Ti<sub>4</sub>IrRh [P4/mmm]
functional: PET-OMat-S (machine-learned potential)
volume: 15.5 Å³ per atom

H<sub>2</sub>MgHgO<sub>2</sub>F<sub>2</sub> [Pm]
functional: r2SCAN-L
volume: 10.5 Å³ per atom

BaIrAl<sub>4</sub> [Pmma]
functional: HSE06
volume: 21.3 Å³ per atom

CdHgZn6Te8 [Cm]
functional: r2SCAN
volume: 30.2 Å³ per atom

ScTi<sub>7</sub>Mo<sub>2</sub>Al<sub>6</sub> [C2]
functional: HSE06
volume: 16.1 Å³ per atom

Rb<sub>2</sub>WClBr<sub>5</sub> [I4mm]
functional: r2SCAN
volume: 31.6 Å³ per atom

Au<sub>5</sub>Cu<sub>4</sub> [I4/mmm]
functional: EAM (force field)
volume: 14.8 Å³ per atom

Ni$_{2}$PdIrTa$_{4}$Si$_{8}$ [Cm, monoclinic]
functional: r2SCAN
volume: 14.5 Å³ per atom

Mo2SSe3 [Pmn21]
functional: r2SCAN+rVV10+SOC
volume: 20.0 Å³ per atom

LuSeO3F [P21/m]
functional: PBEsol
volume: 15.8 Å³ per atom

GaAl<sub>4</sub>P<sub>2</sub>As<sub>3</sub> [Imm2]
functional: r2SCAN
volume: 21.8 Å³ per atom

fcc rhodium
functional: CHGNet 0.3.0 (machine-learned potential)
volume: 14.2 Å³ per atom
measured: volume 13.75 Å³/atom (diffraction)